{"compound": "Ag₂O₆SnTi", "space_group": "Cmmm", "method": "r2SCAN+rVV10", "volume [Å³/atom]": 12.3}
{"compound": "BeHg₇Se₈", "space_group": "F4̄3m", "method": "r2SCAN+rVV10", "calculated band gap [eV]": 0.00}
{"compound": "B1 MnO", "system": "double counting: following, bands: pbesol, kelvin: 600", "method": "PBEsol+DMFT at 600 K", "magnetic ions' share of the states at the poorer edge of the gap by DMFT, taken as 0 if there is no gap or a wide band sets it [%]": 0.00}
{"compound": "MgNiO₆Si₂", "space_group": "P2₁/c", "method": "r2SCAN+U", "bulk modulus [GPa]": 128}
{"compound": "AlBeO₆SiV", "space_group": "Pna2₁", "method": "r2SCAN+U", "formation energy [eV/atom]": -2.99}
{"compound": "Ag₂AuF₆", "space_group": "P4₂/m", "method": "DFT (r2SCAN)", "largest atomic moment [μB]": 0.46, "magnetisation [T]": 0.00, "lead of parallel spins over the best other order [meV per magnetic atom]": -23}
{"compound": "C₂Sr", "space_group": "R3̄m", "method": "DFT (r2SCAN)", "formation energy [eV/atom]": 0.35, "measured": "C2Sr (tetragonal, I4/mmm): formation enthalpy -75 kJ/mol (298.15 K)"}
{"compound": "BaIrO₄", "space_group": "P1̄", "method": "DFT (r2SCAN)", "remark": "not an altermagnet", "spin polarisation of a current along its best direction [%]": 0.00, "largest altermagnetic splitting [eV]": 0.00, "mean altermagnetic splitting [eV]": 0.000}
{"compound": "MnP-type FeS", "method": "r2SCAN+rVV10", "shear modulus [GPa]": 45, "Young's modulus [GPa]": 116}
{"compound": "CrRhSn₂", "space_group": "P2₁", "method": "DFT (r2SCAN)", "magnetic moment [μB/atom]": 0.00}
{"compound": "Fe₂Si₃Tb₃", "space_group": "Cmcm", "method": "DFT (r2SCAN)", "remark": "4f moments left out", "largest atomic moment [μB]": 2.46, "magnetisation [T]": 0.00, "size of the spin polarisation at Fermi level [%]": 0.00, "lead of parallel spins over the best other order [meV per magnetic atom]": -52}
{"compound": "N₃NaSi₂", "space_group": "Cmc2₁", "method": "hybrid DFT (HSE06)", "volume [Å³/atom]": 10.5, "measured": "volume 10.59 Å³/atom (293 K, diffraction)"}
{"compound": "Cu2RuTe3", "space_group": "R-3m", "method": "r2SCAN+rVV10", "calculated band gap [eV]": 0.00}
{"compound": "IrTa", "space_group": "Pmma", "method": "r2SCAN+rVV10", "density [g/cm³]": 19.60, "cohesive energy [eV/atom]": 8.58, "states at Fermi level [per eV per atom]": 0.805}
{"compound": "SiTa", "space_group": "C2/m", "system": "no spin", "method": "DFT (r2SCAN)", "volume [Å³/atom]": 15.9}
{"compound": "Fe₂O₅Ti", "space_group": "Cc", "method": "hybrid DFT (HSE06)", "mean altermagnetic splitting in HSE06 [eV]": 0.079}